First-principles data

Crystal, Space group, Functional, Result, experiment
Ti2ReO6, "P4_2/mnm, tetragonal", DFT-r2SCAN, formation energy from the elements -2.66 eV per atom, -
Li2CdGeS4, Pmn21, DFT-HSE06, calculated smallest valence-to-conduction band separation at the same k-point 3.51 eV, "optical gap 3.15 eV (powder, direct, diffuse reflectance)"
ordered K2.5Na0.5OBr, "Amm2, orthorhombic", r2SCAN+rVV10, ρ 2.64 g/cm³; decomposition energy (negative if stable) 13 meV/atom; crystal binding energy relative to isolated atoms 2.98 eV per atom, -
BaBiWPO8, "I-4, tetragonal", "a learned potential, on a structure that the potential relaxed and DFT didn't", "equilibrium volume V_0 from ML force field relaxation only (no DFT relaxation) 15.21 Å³ per atom; MLFF formation energy E_form of the MLFF-optimised structure without DFT re-optimisation -2.282 eV per atom; MLIP energy above competing phases (MLIP-relaxed structure, no DFT relaxation) 196 meV/atom", -
Ba3(BO3)As, "P6_3/mmc, hexagonal", DFT-PBE, net magnetization 0.00 Bohr magnetons per atom, -
Fe2MoO6, P42/mnm, r2SCAN+U, bulk elastic modulus 206 GPa, -
CsRh4Zn2Ge2, "P4/mmm, tetragonal", DFT-r2SCAN, net magnetization 0.00 Bohr magnetons per atom, -
NaLi2P, "Fm-3m, cubic", DFT-r2SCAN, ρ 1.87 g/cm³; decomposition energy (negative if stable) 26 meV/atom; crystal binding energy relative to isolated atoms 2.57 eV per atom, -
Ta2Al3C4, P63/mmc, DFT-PBE, net magnetization 0.00 Bohr magnetons per atom, -
KLi2CuCl4, "I-42m, tetragonal", r2SCAN+rVV10, formation energy from the elements -1.73 eV per atom, -
Pb2YAgSe4, "C2/m, monoclinic", DFT-r2SCAN, calculated bandgap energy 1.49 eV, -
Li2Ni3RhO6, "C2/m, monoclinic", r2SCAN+U, largest local moment 1.67 μB; net magnetization 0.00 T; energetic preference for ferromagnetism over the lowest-lying alternative ordering -45 meV per magnetic atom, -
Lu2Mn3Se6, "C222, orthorhombic", r2SCAN+rVV10, formation energy from the elements -1.35 eV per atom, -
EuRe2, Fd-3m, DFT-r2SCAN, calculated bandgap energy 0.00 eV, -
L12-ordered CoPt3, -, DFT-PBE, largest local moment 2.12 μB; net magnetization 0.00 T; unsigned degree of spin polarisation at E_F 0.0 %; energetic preference for ferromagnetism over the lowest-lying alternative ordering -3 meV per magnetic atom, "ordered moment 1.64 μB (L1_2 ordered, for Co, bulk, chemically ordered, polarized neutron scattering), saturation magnetisation 0.377 T"
defect chalcopyrite CdIn2Te4, I-4, HSEsol, calculated smallest valence-to-conduction band separation at the same k-point 1.65 eV; calculated electronic band gap E_g with SOC included 1.33 eV; ρ 5.84 g/cm³; decomposition energy (negative if stable) -18 meV/atom, "smallest direct gap 1.25 eV (293 K, unpolarized, optical absorption), band gap 1.27 eV (optical absorption), density 5.88 g/cm³ (tetragonal)"